Calculated properties

Within PBE, ScHfMo₂Ga₂ (space group Amm2) (remark: doubtful: the average over energy may be far from the value at the Fermi level itself, and can even change the other way) is found to have a density of electronic states g(E) within roughly 0.4 eV on either side of the Fermi level of 0.709 states/eV per atom. Within PBEsol+D3(BJ), KBaF₃ (space group Pm3̄m) (remark: doubtful) is found to have a directional harmonic mean hole mass ⟨1/m_h*⟩⁻¹ of 1.692 m_0. Within r2SCAN+D3(BJ), Sb₂O₃ (space group Fd3̄m) is found to have an effective mass of electrons of 0.56 m_0. GaAlAs₂ (space group P3m1) was studied in r2SCAN+D3(BJ), where its effective mass of electrons equals 0.08 m_0. Within PBEsol, Au₂PbP₂ (space group Cmcm) ((001) biaxial strain, ε = -0.75%) is found to have an average volume per atom of 20.4 Å³/atom. Experimentally, unstrained Au2PbP2 (Cmcm) has a volume of 20.64 Å³/atom (diffraction). Within PBE, MgPr₂Ni₉ (space group R3m) is found to have an average volume per atom of 14.4 Å³/atom. TiSn₃S₇Se (space group P3m1) was studied in PBE+D3(BJ) (remark: doubtful: the gap is so narrow that the bands may be crossed or inverted), where its calculated band-gap energy equals 0.10 eV. Ba₂FeNbO₆ (space group P4/mmm) (P4/mmm-ordered, unlike-pair fraction 33%) was studied in PBEsol (remark: not the ground state), where its magnetic moment per atom equals 0.39 μ_B/atom. Within PBEsol, ZrAs (space group Fm3̄m) ((001) biaxial strain, ε = +0.5%) (remark: doubtful) is found to have an E_strained − E_unstrained of 0.969 meV/atom. Pb₂ZrNbO₆ (space group Pmm2) was studied in r²SCAN, where its average volume per atom equals 14.1 Å³/atom. V₂GeO₄F₂ (space group Pnma) ((100) biaxial strain, ε = -2%) was studied in HSE06 (remark: doubtful: the cells may differ in a second way, such as a distortion that only some of them made, so their differences needn't come from the stated change), where its calculated band-gap energy equals 2.71 eV. Co2NiSi6 (space group I4/mmm) (-2% biaxial strain in the (001) plane) was studied in PET-OMat-S (machine-learned potential), where its average volume per atom equals 12.7 Å³/atom.